DFT results

According to r2SCAN+rVV10, UZr₂Se₆ [P3̄1m, trigonal] has a calculated least direct gap of 0.51 eV and a calculated band gap with spin-orbit coupling of 0.26 eV.
At the HSE06 level, Na₃Ca₂UO₆ [C2/m, monoclinic] shows a calculated least direct gap of 4.05 eV.
At the r2SCAN level, BaSbO₂F [Cmcm, orthorhombic] shows a calculated least direct gap of 3.30 eV and a calculated band gap with spin-orbit coupling of 3.29 eV.
According to HSE06, Cs₂KSn₂F₇ [C2/m, monoclinic] has a calculated least direct gap of 4.52 eV, a calculated band gap with spin-orbit coupling of 4.27 eV and a calculated least direct gap with spin-orbit coupling of 4.50 eV.
According to HSE06, Ba₂ReH₇ [Fmm2, orthorhombic] has a calculated least direct gap of 2.61 eV, a calculated band gap with spin-orbit coupling of 2.27 eV and a calculated least direct gap with spin-orbit coupling of 2.57 eV.
At the HSE06 level, RbMgPuCl₆ [P3̄1c, trigonal] shows a calculated least direct gap of 3.67 eV.
At the HSE06 level, Rb₂Rh₂US₆ [C2/m, monoclinic] shows a calculated least direct gap of 1.85 eV.
According to HSE06, AlTaW₂O₈ [P2/c, monoclinic] has a calculated least direct gap of 1.34 eV.
According to HSE06, RbIrTeO₆ [P312, trigonal] has a calculated least direct gap of 1.81 eV.
According to HSE06, C₆H₂₂N₄O₁₆P₄Zn₄ [P1̄, triclinic] has a calculated least direct gap of 6.34 eV and a calculated band gap with spin-orbit coupling of 6.34 eV.
At the r2SCAN level, K₃CrH₇ [Fmm2, orthorhombic] shows a calculated least direct gap of 3.04 eV.
At the HSE06 level, Cd₂Co₃O₈ [P1̄, triclinic] shows a calculated least direct gap of 2.44 eV.
At the HSE06 level, C₁₄H₁₇ClN₂O₃ [P1̄, triclinic] shows a calculated least direct gap of 2.80 eV and a calculated band gap with spin-orbit coupling of 2.79 eV.
According to r2SCAN, barium tin oxide [P2₁/c, monoclinic] has a calculated least direct gap of 3.13 eV and a calculated band gap with spin-orbit coupling of 3.12 eV. As measured, BaSnO3 (cubic perovskite, Pm-3m) has a smallest direct gap of 3.57 eV (single crystal, 300 K, STEM-EELS). As measured, BaSnO3 (perovskite, Pm-3m) has a band gap of 3.1 eV.
According to r2SCAN+rVV10, KCdNpCl₆ [P3̄1c, trigonal] has a calculated least direct gap of 1.93 eV and a calculated band gap with spin-orbit coupling of 1.75 eV.
At the HSE06 level, HfSnO₃ [R3̄, rhombohedral] shows a calculated least direct gap of 4.11 eV, a calculated band gap with spin-orbit coupling of 3.02 eV and a calculated least direct gap with spin-orbit coupling of 3.98 eV.